Simulation summary

With MS-PBEl, we obtain for neutral Al on the P site (AlP) (next to 4 Al) in orthorhombic In2Al3P2As3 (space group Imm2, No. 44) (pure-element reservoirs, 30-atom supercell) (remark: doubtful: it includes the strain energy of another functional's geometry) a formation energy of 3.96 eV.

Calculations on the orthorhombic CaRhBi(010) surface (space group Pnma, No. 62) (t_film = 7.0 Å) with DFT-HSE06 yield a calculated band gap of 0.00 eV.

With rVV10, we obtain for a neutral missing S atom (VS) (site 2 of 4) in trigonal Zr3S4Te2 (space group P3m1, No. 156) (simulation box of 36 atoms) a density of states within about 0.4 eV of the Fermi level of 0.377 states/eV per atom.

Calculations on tetragonal Sc3AlAs4S16 (space group I-4, No. 82) with DFT-r2SCAN yield a volume of 26.1 Å³ per atom.

Calculations on rhombohedral NiCuAl2 (space group R3m, No. 160) with MACE-MPA-0 (machine-learned potential) yield a volume of 13.5 Å³ per atom.

With DFT-HSE06, we obtain for Ru7Rh2Pt (space group P-6m2) a formation energy of 0.01 eV per atom.

Calculations on Hf on the Ta site (HfTa) in cubic Ta3Ni (space group Pm-3n, No. 223) (substituted fraction x = 1/24) with WC (remark: doubtful: it includes the strain energy of another functional's geometry) yield a substitution energy of -0.08 eV.

With r2SCAN+D3(BJ), we obtain for tetragonal Y3AgZn2 (space group P4/mmm, No. 123) a volume of 22.5 Å³ per atom.

With DFT-PBEsol, we obtain for Cd on the Mg site (CdMg) in orthorhombic Mg2Pd5Al (space group Pbam, No. 55) (substituted fraction x = 1/8) a substitution energy of 0.93 eV.

With TASK, we obtain for the trigonal Pb4Cd2Se5Te(10-10) surface (space group P-3m1, No. 164) (t_film = 11.0 Å) a calculated smallest direct gap of 1.576 eV.

With rVV10, we obtain for neutral Pt on the Te site (PtTe) (site 1 of 2) in trigonal HfPt3Se6Te2 (space group P3m1, No. 156) (pure-element reservoirs, 36-atom supercell) a formation energy of 1.35 eV.

Calculations on hexagonal Zr6MnSn2 (space group P-62m, No. 189) with HISS yield a density of states within about 0.4 eV of the Fermi level of 0.757 states/eV per atom.

Calculations on hexagonal TaNb2VN4 (space group P-6m2, No. 187) with WC (remark: doubtful: the average over energy may be far from the value at the Fermi level itself, and can even change the other way) yield a density of states within about 0.4 eV of the Fermi level of 0.181 states/eV per atom.

With DFT-HSE06, we obtain for a neutral missing Ge atom (VGe) in tetragonal Zr4NiGe (space group I422, No. 97) (simulation box of 24 atoms) a density of states within about 0.4 eV of the Fermi level of 0.875 states/eV per atom.

With r2SCAN50, we obtain for Tl on the In site (TlIn) (site 1 of 2) in rhombohedral In2Ga3Al2P7 (space group R3m, No. 160) (dopant: Tl, 25%) a calculated widest gap near the Fermi level of 3.863 eV and a calculated gap between filled and empty levels of 3.863 eV.

Calculations on the monoclinic AuO(001) surface (space group C2/c, No. 15) (t_film = 10.2 Å) with DFT (LDA) yield a calculated band gap of 0.00 eV.

Calculations on an atomically thin sheet of monoclinic AgNCO (space group P21/m, No. 11) (1L nanosheet) with r2SCAN+D3(BJ) yield a cleavage energy of 0.68 J/m².

Calculations on the monoclinic Sc4GeTe4(110) surface (space group C2/m, No. 12) (t_film = 15.1 Å) with DFT-HSE06 yield an ionization energy of 4.70 eV.

With r2SCAN+SOC, we obtain for hexagonal Ru3Pt (space group P63/mmc, No. 194) a density of states within about 0.4 eV of the Fermi level of 1.080 states/eV per atom.

With DFT-HSE06, we obtain for the tetragonal HfZr2CN2(110) surface (space group I4/mmm, No. 139) (t_film = 11.4 Å) a calculated band gap of 0.00 eV.

With DFT-PBEsol, we obtain for the cubic RaPo(110) surface (space group Fm-3m, No. 225) (t_film = 12.9 Å) an electron affinity of 2.85 eV.

Calculations on the rhombohedral V2WMo2(0001) surface (space group R-3m, No. 166) (t_film = 13.3 Å) with MS-B86bl (remark: doubtful: it includes the strain energy of another functional's geometry) yield a surface energy of 3.28 J/m².

Calculations on monoclinic Ba4GaFeSe2 (space group Pm, No. 6) with SOGGA yield a magnetic moment of 0.26 μB per atom.

Calculations on InNbO4 (space group C2/m) with MACE-MPA-0 (machine-learned potential) yield a volume of 14.9 Å³ per atom. In experiments on InNbO4 (P2/c), the volume is 11.96 Å³/atom (diffraction).

Calculations on an atomically thin sheet of rhombohedral cadmium dichloride (CdCl2) (space group R-3m, No. 166) (5-layer slab) with DFT-r2SCAN yield a calculated smallest direct gap of 4.298 eV. In experiments on bulk CdCl2 (R-3m), the band gap is 6.4 eV (single crystal, near-normal-incidence reflectance).

Calculations on tetragonal Fe2Ge3 (space group P-4c2, No. 116) with HSEsol yield a calculated widest gap near the Fermi level of 0.604 eV and a calculated gap between filled and empty levels of 0.604 eV.

With DFT-r2SCAN, we obtain for the (100) surface of YRuSn3 (space group I4mm) (9.3 Å film) (remark: doubtful: the cells may differ in a second way, such as a distortion that only some of them made, so their differences needn't come from the stated change) a distance between the film's outermost nuclei of 8.093 Å and a shortest distance between two atoms of 2.552 Å.

Calculations on a (10-10) thin film of SrLa2Cu6 (~13 Å thick ({11-20} of the parent hexagonal lattice)) with DFT-HSE06 yield a density of states within about 0.2 eV of the Fermi level of 0.640 states/eV per atom.

With DFT-r2SCAN, we obtain for monoclinic Pd5Se (space group C2/m, No. 12) a lattice constant a of 9.216 Å, a lattice constant b of 4.383 Å, a lattice constant c of 5.434 Å, a density of 10.99 g/cm³, a mean distance to the nearest neighbour of 2.550 Å and a β of the conventional cell of 122.7 °.

Calculations on a neutral missing Sc atom (VSc) (site 3 of 6) in triclinic MgSc3N (space group P1, No. 1) (pure-element reservoirs, 30-atom supercell) with DFT-r2SCAN yield a formation energy of 1.67 eV.

Calculations on Cu on the Ni site (CuNi) in trigonal ScNi6Si6 (space group P-31m, No. 162) (substituted fraction x = 1/18) with DFT-HSE06 yield a substitution energy of 0.94 eV.

Calculations on Si substituting for Ga in GaVO4 (space group Pnc2) (25% Si) with DFT-HSE06 yield a calculated gap between filled and empty levels of 2.480 eV, a net spin moment of the cell of 1 μB and a largest spin moment on one atom of 0.824 μB.